Benchmark for Rh2VSn (I4/mmm)

### Lattice constant c
| source | value | notes |
|---|---|---|
| lab | 7.291 Å | tetragonally distorted Heusler |
| BEEF-vdW | 7.387 Å | calculated |
| PBEsol | 7.333 Å | calculated |
| PBE | 7.394 Å | calculated |
| PBE0 | 6.933 Å | calculated |
| optB86b-vdW | 7.361 Å | calculated |
| RPBE | 7.42 Å | calculated |
| rVV10 | 7.453 Å | calculated |
| LDA | 7.303 Å | calculated |
| HSE06 | 6.945 Å | calculated |
| r²SCANh | 6.982 Å | calculated |
| vdW-DF-cx | 7.339 Å | calculated |
| r2SCAN | 7.193 Å | calculated |
| vdW-DF3-opt2 | 7.365 Å | calculated |
| LAK | 7.147 Å | calculated |

### Lattice constant a
| source | value | notes |
|---|---|---|
| lab | 4.062 Å | tetragonally distorted Heusler |
| lab | 4.062 Å | diffraction |
| optB88-vdW | 4.078 Å | calculated |
| HSEsol | 4.145 Å | calculated |
| revPBE | 4.11 Å | calculated |
| r2SCAN | 4.113 Å | calculated |
| optB86b-vdW | 4.047 Å | calculated |
| LDA | 3.977 Å | calculated |
| PBEsol | 4.019 Å | calculated |
| B3LYP | 4.246 Å | calculated |
| PBE0 | 4.192 Å | calculated |
| rev-vdW-DF2 | 4.051 Å | calculated |
| r²SCAN0 | 4.185 Å | calculated |
| HSE06 | 4.188 Å | calculated |
| PBE | 4.081 Å | calculated |
| HSE06+D3 | 4.123 Å | calculated |

### Volume
| source | value | notes |
|---|---|---|
| lab | 15.04 Å³/atom | diffraction |
| HSE06 | 15.23 Å³/atom | calculated |
| BLYP | 16.2 Å³/atom | calculated |
| B3LYP | 15.9 Å³/atom | calculated |
| PBE0 | 15.23 Å³/atom | calculated |
| PBEsol | 14.8 Å³/atom | calculated |
| revPBE+D3 | 14.64 Å³/atom | calculated |
| LDA | 14.44 Å³/atom | calculated |
| PET-OMat (a learned potential that was trained on PBE), at its own relaxed structure and not DFT's | 15.43 Å³/atom | calculated |
| r²SCAN+D3 | 14.99 Å³/atom | calculated |
| PBE | 15.4 Å³/atom | calculated |
| HSE06+D3 | 14.57 Å³/atom | calculated |
| revPBE | 15.65 Å³/atom | calculated |
| HSEsol | 14.84 Å³/atom | calculated |
| r2SCAN | 15.23 Å³/atom | calculated |